revTPSS predicts that TlCr5Se8 in C2/m has a volume of 20.5 Å3/atom. When it is measured, the volume is 20.76 Å³/atom (diffraction).
BEEF-vdW predicts that zinc-blende gallium(III) antimonide in #216 (remark: without LO-TO splitting) has a top zone-centre optical mode of 205 1/cm. Experiment gives it a highest zone-centre phonon of 226 cm⁻¹ (by Raman scattering, on a bulk sample).
vdW-DF-cx predicts that beta-ruthenium tetraphosphide has a volume of 15.5 Å3/atom. Measurements on it find a volume of 15.44 Å³/atom (diffraction).
rev-vdW-DF2 predicts that body-centered cubic vanadium metal has a bulk modulus of 190 GPa. In the lab, it shows a bulk modulus of 161.9 GPa (298 K).
PBE+D3 predicts that gamma-copper monobromide in #216 has a bulk modulus of 51 GPa. Experiment gives it a bulk modulus of 36.6 GPa (powder, high-pressure neutron diffraction).
r2SCAN gives orthorhombic dipotassium sulfate in #62 a length of lattice vector a of 7.460 Å, a lattice parameter b of 5.739 Å and a c of 10.038 Å. As measured, it has a = 7.451, b = 5.75, c = 10.04 Å (200 K, diffraction, on the paper's own axes).
PBE+U predicts that marcasite-type iron diselenide in #58 has a bulk modulus of 55 GPa. In experiments on FeSe2 (Pnnm), the bulk modulus is 121.6 GPa (marcasite type (ferroselite), single crystal, 298 K, second-order Birch-Murnaghan fit to 46 GPa, X-ray diffraction under pressure).
vdW-DF3-opt2 predicts that cubic niobium(III) nitride in #225 has a shear modulus (isotropic average) of 134 GPa, an isotropic Young's modulus of 353 GPa, an isotropic transverse contraction ratio of 0.318, an elastic tensor component C11 of 714 GPa, an elastic tensor component C12 of 128 GPa and an elastic tensor component C13 of 128 GPa. Experiment gives NbN (Fm-3m) a shear modulus of 165 GPa (Voigt average of elastic constants measured by neutron scattering), a Young's modulus of 400 GPa (sound velocity), a Poisson's ratio of 0.26 (sound velocity), a C11 of 608 GPa (295 K, neutron scattering) and a C12 of 134 GPa (295 K, neutron scattering).
BLYP gives wurtzite cuprous hydride a heat of formation of 0.17 eV atom⁻¹. When it is measured, the formation enthalpy is 5.1 kcal/mol (298 K).
PBEsol gives Bi2ZnB2O7 in Pba2 (remark: of the electrons alone, at long wavelengths) an index of refraction of 2.17 and a birefringence of 0.0733.
rev-vdW-DF2 predicts that B11 TiAu in #129 has a volume of 16.8 Å3/atom. When TiAu (Pm-3m) is measured, the volume is 17.23 Å³/atom (diffraction).
HSE06 predicts that inverse spinel magnesium thioindate in #74 has a volume of 22.2 Å3/atom. In the lab, MgIn2S4 (Fd-3m) shows a volume of 21.80 Å³/atom (diffraction).
r²SCAN+D4 predicts that demicheleite-(Br) (bismuth thiobromide) has a theoretical lowest direct bandgap of 2.38 eV. As measured, BiSBr (Pnma) has a smallest direct gap of 2.03 eV (film, photothermal deflection spectroscopy).
revPBE+D3 predicts that CaAl2Si2O7(OH)2·H2O in Cmcm has a length of lattice vector a of 5.838 Å, a lattice parameter b of 8.837 Å and a c of 13.188 Å. Experiment gives it a = 5.85, b = 8.79, c = 13.122 Å (orthorhombic room-temperature phase (Cmcm), 300 K, X-ray diffraction, on the paper's own axes).
LDA predicts that tetragonal cerium(III) vanadate in #141 has a spin moment per Ce atom of 0.65 μB.
r²SCAN0 gives D022 VAl3 in I4/mmm a net magnetic moment μ of 0.00 μ_B/atom.
PBEsol predicts that monoclinic bismuth molybdenum oxide Bi₂Mo₂O₉ in #14 has a maximum Gamma-point phonon wavenumber with the LO-TO correction of 907 1/cm.
PBE+D3 gives trigonal strontium niobium oxide Sr₅Nb₄O₁₅ in #165 a theoretical lowest direct bandgap of 3.04 eV. Experiment gives it a band gap of 4.04 eV (powder, diffuse reflectance onset).
RPBE gives Ruddlesden–Popper Sr₃Ti₂O₇ a length of lattice vector a of 3.972 Å and a c of 20.662 Å. In the lab, Sr3Ti2O7 (I4/mmm) shows a = 3.9, c = 20.4 Å (Ruddlesden-Popper).
rVV10 gives antiferroelectric orthorhombic lead hafnium oxide a shear modulus (isotropic average) of 74.5 GPa, an isotropic Young's modulus of 188 GPa, an isotropic transverse contraction ratio of 0.263, an elastic tensor component C11 of 213 GPa, an elastic tensor component C12 of 89.0 GPa and an elastic tensor component C13 of 60.2 GPa.
vdW-DF2 gives CaCu5-type LaNi5 in P6/mmm a heat of formation of -0.36 eV atom⁻¹. Experimentally, it has a formation enthalpy of -158.9 kJ/mol (CaCu5 type).
PET-OMAD, Reuss's bound at 300 K, on a structure that the potential relaxed and DFT didn't gives orthorhombic barium sulphate in #62 a bulk modulus of 47 GPa. As measured, it has a bulk modulus of 54.5 GPa (barite, isotropic polycrystal average).
r²SCAN+D4 gives rock-salt lithium fluoride a shear modulus (isotropic average) of 59.1 GPa, an isotropic Young's modulus of 142 GPa, an isotropic transverse contraction ratio of 0.200, an elastic tensor component C11 of 143 GPa, an elastic tensor component C12 of 46.8 GPa and an elastic tensor component C13 of 46.8 GPa. Experiment gives it a shear modulus of 51.5 GPa (isotropic-solid value), a Young's modulus of 118.64 GPa (NaCl structure, polycrystal, 298 K, Voigt-Reuss-Hill average of single-crystal constants, from single-crystal elastic constants), a Poisson's ratio of 0.214, a C11 of 119 GPa (NaCl type, single crystal) and a C12 of 42 GPa (cubic, single crystal, 298 K).
vdW-DF-cx predicts that K4Ge(P2S6)2 in C2/c has a length of lattice vector a of 11.943 Å, a lattice parameter b of 7.770 Å, a c of 23.247 Å and an angle between the a and c axes of 99.65 deg.